DFT results

formula; space group; case; functional; result; observed
rhombohedral La2Pd6B; R-3m; -; r²SCAN; net moment 0.00 μB per atom; -
hexagonal ZrBeB(11-24) slab; P63/mmc; -; r²SCAN; work function 3.93 eV; -
orthorhombic BiCuTe2(001) slab; Pnma; -; r2SCAN+rVV10; ionization potential 5.02 eV; -
cubic YSc3O6; Ia-3; point defect Li(i); r²SCAN; "binding energy of one added Li atom -0.84 eV; voltage for one added Li atom -0.84 V; volume that one added Li atom takes up 4.6 Å³; change of the cell's net moment with one Li atom added 0.00 μB"; -
Ti3Al; P63/mmc; -; r2SCAN+rVV10; "elongation of the equilibrium shape 1.04; flatness of the equilibrium shape 1; share of the equilibrium shape on its main form of face 47 %; mean surface energy of the equilibrium shape 2.38 J/m²; formation energy of a 5 nm particle 0.009 eV per atom; sphericity of the equilibrium shape 0.97"; -
AgZnGaSe3; Cm; -; HSE; volume 24.5 Å³ per atom; -
ScSbTe3; Pnma; (103) surface; r2SCAN+rVV10; surface energy 0.29 J/m²; -
trigonal CaAl2Ge2; P-3m1; -; r²SCAN; volume 21.5 Å³ per atom; volume = 21.68 Å³/atom (293 K, diffraction)
tetragonal Ga2TeS2; I41md; -; r²SCAN; "density 4.21 g/cm³; energy above competing phases -21 meV/atom; cohesive energy 3.45 eV/atom"; -
cubic Ti3Al2O(100) slab; P4132; -; r²SCAN; surface energy 2.14 J/m²; -
tetragonal Zr8SnSi7O32; I-4; -; r²SCAN; "density 5.34 g/cm³; energy above competing phases 88 meV/atom; cohesive energy 6.85 eV/atom"; -
cubic Ti16BN15; Im-3m; spin-unpolarized; r²SCAN; volume 9.6 Å³ per atom; -
orthorhombic perovskite CdSnO3; -; -; r²SCAN; calculated least direct gap 1.62 eV; band gap = 3.0 eV (powder)
monoclinic CdSbP; C2; -; HSE; calculated band gap 0.75 eV; -
Mg3Rh4As; Im-3m; -; r²SCAN; net moment 0.00 μB per atom; -
Ta5NbC6; C2/m; -; GGA-PBEsol; volume 10.9 Å³ per atom; -